First-principles data

Q: What does DFT-HSE06 give for AlCo₂Mn (space group No. 225) (-0.8% biaxial strain in the (001) plane) (remark: doubtful)?
A: The V/N is 13.3 Å³ per atom.

Q: What does DFT (LDA) give for Al₂CuIr (space group No. 123)?
A: The V/N is 12.8 Å³ per atom.

Q: What does DFT-PBEsol give for ZnCsAs (space group No. 12)?
A: The V/N is 31.7 Å³ per atom.

Task: estimate the DFT-PBEsol result for La₂Zn₂GeIn (space group No. 38).
Answer: V/N 23.5 Å³ per atom

Task: estimate the DFT-PBEsol result for MgInAlO4 (space group Imma).
Answer: V/N 11.2 Å³ per atom

Q: What does r2SCAN+rVV10 give for Sn₃S₂Se₄ (space group No. 164) (+3% biaxial strain in the (0001) plane)?
A: The V/N is 26.0 Å³ per atom.

Task: estimate the PET-OMat-S (machine-learned potential) result for Sc₃N₂ (space group No. 164) (+1.5% biaxial strain in the (0001) plane).
Answer: V/N 14.6 Å³ per atom

Task: estimate the DFT-PBEsol result for ordered Rb₀.₅K₀.₅CdAs (space group No. 12).
Answer: V/N 30.4 Å³ per atom

Q: What does DFT-HSE06 give for ordered AlAs₀.₆Sb₀.₄ (space group No. 160)?
A: The V/N is 25.4 Å³ per atom.

Q: What does SCAN+rVV10 give for CdNaCsS₂ (space group No. 119)?
A: The V/N is 27.3 Å³ per atom.

Q: What does DFT-PBEsol give for YNa₂CsCl₆ (space group No. 146)?
A: The V/N is 29.1 Å³ per atom.

Task: estimate the optPBE-vdW result for Pt₄S₂SeOTe₄ (space group No. 8).
Answer: V/N 21.7 Å³ per atom

Q: What does DFT-HSE06 give for In₂Tl₃Cl₂Br₃ (space group No. 8) (+2.4% biaxial strain in the (001) plane)?
A: The V/N is 37.3 Å³ per atom.

Q: What does DFT (LDA) give for AlSiCN (space group No. 156) (-1.6% uniaxial strain along [11-20])?
A: The V/N is 10.1 Å³ per atom.

Q: What does r2SCAN+D3(BJ) give for AlGaBeSe₄ (space group No. 82) (+1.6% biaxial strain in the (001) plane)?
A: The V/N is 22.4 Å³ per atom.

Task: estimate the DFT-HSE06 result for CsKHgF6 (space group P3m1).
Answer: V/N 19.3 Å³ per atom

Task: estimate the OFR2 result for IrNaK₂H₆ (space group No. 225) (-1.6% biaxial strain in the (110) plane).
Answer: V/N 12.3 Å³ per atom

Task: estimate the DFT-HSE06 result for GaAuS₂ (space group No. 166).
Answer: V/N 20.2 Å³ per atom

Task: estimate the SOGGA result for Y₆Ge₃Se₂S (space group No. 12).
Answer: V/N 23.2 Å³ per atom

Task: estimate the DFT (LDA) result for CoLaP (space group No. 109) (+1.6% biaxial strain in the (001) plane).
Answer: V/N 18.3 Å³ per atom

Task: estimate the SG4 result for NbSi₂ (niobium disilicide) (space group No. 63).
Answer: V/N 14.7 Å³ per atom
In the lab, NbSi2 (P6222) shows a volume of 14.60 Å³/atom (diffraction).

Task: estimate the SCAN+rVV10 result for SnZr3STe7 (space group P3m1).
Answer: V/N 30.6 Å³ per atom

Task: estimate the DFT (LDA) result for GaAu₂Ti (space group No. 225).
Answer: V/N 15.9 Å³ per atom

Task: estimate the DFT-PBEsol result for AuLaSe₂ (space group No. 58) (-4.5% biaxial strain in the (010) plane).
Answer: V/N 26.4 Å³ per atom